Calculated properties

[HSE06] Ti2MnZnO6 in R3: elastic modulus E at the HSE06 level = 172 GPa, shear modulus = 63.9 GPa, bulk modulus calculated with the HSE06 hybrid functional = 182 GPa
[HSE06] InGd3O6 in Ia-3: elastic modulus E at the HSE06 level = 149 GPa, G_HSE06 = 56 GPa, bulk modulus B = 143.5 GPa
[HSE06] HfSiO4 in I41/amd: elastic modulus E at the HSE06 level = 294 GPa, G_HSE06 = 114 GPa, bulk modulus calculated with the HSE06 hybrid functional = 235 GPa, specific modulus = 42.3 GPa cm³/g [expt.: Young's modulus = 297 GPa (powder, nanoindentation)]
[HSE06] V2CuO6 in P-1: elastic modulus E at the HSE06 level = 75 GPa, shear modulus = 31.3 GPa, bulk modulus B = 42 GPa, lowest shear modulus over all planes and directions = 12.0 GPa
[HSE06] CoAl2O4 in Fd-3m: elastic modulus E at the HSE06 level = 263 GPa, G_HSE06 = 102 GPa, bulk modulus calculated with the HSE06 hybrid functional = 212 GPa, specific modulus = 59.4 GPa cm³/g [expt.: Young's modulus = 285 GPa (ceramic, 298 K, extrapolated to zero porosity)]
[HSE06] zircon-type ThSiO4: elastic modulus E at the HSE06 level = 167 GPa, G_HSE06 = 62 GPa, bulk modulus calculated with the HSE06 hybrid functional = 177 GPa, specific modulus = 25.0 GPa cm³/g
[HSE06] IrCoCa2O6 in P21/c: elastic modulus E at the HSE06 level = 166 GPa, shear modulus = 63 GPa, bulk modulus B = 149 GPa, lowest shear modulus over all planes and directions = 50.7 GPa, universal anisotropy index = 0.217
[HSE06] ScMn3Bi4O12 in C2: elastic modulus E at the HSE06 level = 145 GPa, shear modulus = 59 GPa, bulk modulus B = 88 GPa, lowest shear modulus over all planes and directions = 42.2 GPa, minimum Poisson's ratio ν_min = 0.055
[HSE06] Ruddlesden–Popper Zr2Ba3O7: elastic modulus E at the HSE06 level = 182 GPa, shear modulus = 72 GPa, bulk modulus B = 130 GPa, lowest shear modulus over all planes and directions = 57.8 GPa, minimum lattice thermal conductivity = 1.135 W/m-K
[HSE06] Y2Cu2O5 in Pna21: elastic modulus E at the HSE06 level = 152 GPa, shear modulus = 58.2 GPa, bulk modulus calculated with the HSE06 hybrid functional = 132 GPa
[HSE06] Ni4Li3SbO8 in I4/mmm: elastic modulus E at the HSE06 level = 226 GPa, G_HSE06 = 90 GPa, bulk modulus calculated with the HSE06 hybrid functional = 156 GPa, acoustic impedance Z = 39.73 MRayl
[HSE06] CrDy3S6 in Pnnm: elastic modulus E at the HSE06 level = 127 GPa, shear modulus = 50 GPa, bulk modulus calculated with the HSE06 hybrid functional = 92 GPa, polycrystalline Poisson's ratio = 0.269
[HSE06] ZrHf2N4 in Pnma: elastic modulus E at the HSE06 level = 279 GPa, shear modulus = 108.6 GPa, bulk modulus calculated with the HSE06 hybrid functional = 217 GPa, polycrystalline Poisson's ratio = 0.286
[HSE06] Zn2Mo3O8 in P63mc: elastic modulus E at the HSE06 level = 205 GPa, shear modulus = 78 GPa, bulk modulus B = 191 GPa, compressional wave velocity = 6.8 km s⁻¹
[HSE06] inverse trirutile WCr2O6 in P42/mnm: elastic modulus E at the HSE06 level = 310 GPa, G_HSE06 = 121 GPa, bulk modulus calculated with the HSE06 hybrid functional = 237 GPa, specific modulus = 45.2 GPa cm³/g
[HSE06] BiNiO4 in I41md: elastic modulus E at the HSE06 level = 177 GPa, shear modulus = 68.1 GPa, bulk modulus B = 148 GPa, lowest shear modulus over all planes and directions = 19.2 GPa